Formula & Space group & Case & Functional & Remark & Result & measured \\
\hline
C$_{14}$H$_{16}$N$_2$Se$_6$ & P$\bar{1}$, no. 2 & P = 4 GPa & r2SCAN+D3(BJ) & doubtful & hole effective mass m$_h$* harmonically averaged over directions 1.934 m0 & - \\
Ag$_2$CdGeSe$_2$Te$_2$ & P1, no. 1 & - & r2SCAN & - & computed E$_g$ 0.0 eV & - \\
YFeC$_2$ & P4/nmm, no. 129 & - & HSE03 & - & total magnetic moment per atom 0.4 Bohr magnetons per atom & - \\
ordered AlTa$_{0.5}$Nb$_{0.5}$O$_4$ & Pnc2, no. 30 & P = 12 GPa & MACE-MPA-0 (machine-learned potential) & - & volume 10 Å³ per atom & - \\
TaRhCu$_4$ & F$\bar{4}$3m, no. 216 & - & PBEsol & - & computed E$_g$ 0.0 eV & - \\
BaVSSe$_2$ & Amm2, no. 38 & spin-unpolarized & HLE17 & doubtful: so small a gap may close between the k-points & computed E$_g$ 0.1 eV & - \\
CrCo3 & I4/mmm & -1% biaxial strain in the (001) plane & PBEsol+DMFT & - & computed E$_g$ 0.0 eV & - \\
CaO$_2$ & Pna2$_1$, no. 33 & - & SevenNet-0 (machine-learned potential) & - & volume 13 Å³ per atom & - \\
Na2NiH4 & I4/mmm & - & HSE06 & doubtful & polycrystalline shear wave velocity 3.133 km s⁻¹; θ$_D$^el 483.9 K & - \\
ordered NaBa$_{0.5}$Sr$_{0.5}$BO$_3$ & Cm, no. 8 & +2% biaxial (100) strain at constant perpendicular cell length & r2SCAN & - & effective mass of electrons 0.52 m0 & - \\
ZrTi2VC4 & C2/m & -3.6% biaxial strain in the (001) plane & r2SCAN & - & unit-cell edge length a 9.911 Å; unit-cell edge length b 2.997 Å; cell parameter along the c axis 5.500 Å; calculated density 5.900 g/cm3; avg. NN distance r$_{NN}$ 2.103 Å; shortest bond length from C to its first coordination sphere 2.086 Å & - \\
NaCl-type NpN & - & - & PBEsol & - & heat of formation -1.1 eV/atom & formation enthalpy = -305 kJ/mol (298.15 K, assessed value, from vaporisation data near 2000 K, vapour pressure measurements) \\
C$_{30}$H$_{36}$Br$_2$N$_2$O$_4$ & P$\bar{1}$, no. 2 & - & optB88-vdW & doubtful & hole effective mass m$_h$* harmonically averaged over directions 3.755 m0 & - \\
Mg$_5$MnPt$_6$ & Immm, no. 71 & - & SevenNet-0 (machine-learned potential) & not the ground state; without LO-TO splitting & highest-frequency Γ mode without LO–TO splitting 298 cm⁻¹ & - \\
CaAl$_2$SiO$_6$ & Cc, no. 9 & - & SCAN & doubtful: it includes the strain energy of another functional's geometry & heat of formation -3.3 eV/atom & CaAl2SiO6 (Ca-Al pyroxene, C2/c): formation enthalpy = -3279 kJ/mol (298 K) \\
Cs2Te3 & Cmc21 & -2% uniaxial strain along [100] & r2SCAN & - & longest Cs–neighbour distance in the first coordination sphere 4.181 Å; mean transverse strain ε$_{trans}$ 0.602 % & - \\
Ba$_3$SrRh$_2$O$_9$ & P$\bar{3}$m1, no. 164 & P = 1.5 GPa & PBEsol & - & total magnetic moment per atom 0.3 Bohr magnetons per atom & - \\
TlUF6 & R-3 & - & PBEsol & without LO-TO splitting & highest-frequency Γ mode without LO–TO splitting 589 cm⁻¹ & - \\
VNiPd & Pmmn, no. 59 & - & PBEsol & - & volume 12 Å³ per atom & - \\
NaSeO$_4$ & P$\bar{1}$, no. 2 & in the NaSO$_4$ lattice & r2SCAN & - & optical transition energy (median) 9.972 eV & - \\
Mg5ZnS4Te2 & P3m1 & - & HSE06 & - & computed lowest direct band-gap energy E$_{dir}$ 1.731 eV & - \\
MnGe & P6/mmm, no. 191 & collinear AFM, moments changing sign from one (0001) plane to the next & r2SCAN+rVV10 & - & volume 15 Å³ per atom & - \\
ZrMnRhGe & F$\bar{4}$3m, no. 216 & - & PET-OMat-S+D3(BJ) (machine-learned potential) & - & bulk modulus B 194 GPa & - \\
C$_3$H$_{12}$GaN & R3m, no. 160 & - & r2SCAN+D3(BJ) & - & volume 9 Å³ per atom & volume = 9.78 Å³/atom (150 K, diffraction) \\
MgAu$_2$In & Fm$\bar{3}$m, no. 225 & - & HSE06 & - & heat of formation -0.4 eV/atom & - \\
TiPt$_2$S$_3$Se$_3$ & P3m1, no. 156 & - & r2SCAN & doubtful: it includes the strain energy of another functional's geometry & heat of formation -0.7 eV/atom & - \\
AgCdSeF & P4/nmm, no. 129 & - & PBEsol & - & computed E$_g$ 0.0 eV & - \\
Mn3C4 & Immm & - & r2SCAN & - & total magnetic moment per atom 1.1 Bohr magnetons per atom & - \\
Sn$_2$Cd$_3$S$_3$Se$_2$ & Imm2, no. 44 & - & HSE06 & - & volume 30 Å³ per atom & - \\
Sr$_2$Pd$_2$Ag & C2/c, no. 15 & - & PBEsol & - & minimum distance from Pd to any other atom 2.721 Å & - \\
Na2TiWN4 & I-4 & - & r2SCAN & doubtful & hole effective mass m$_h$* harmonically averaged over directions 1.599 m0 & - \\
ordered TiVSi$_2$As$_{1.5}$P$_{0.5}$ & I4mm, no. 107 & - & LDA & - & DOS within ~0.4 eV of E$_F$ 0.363 states/eV per atom & - \\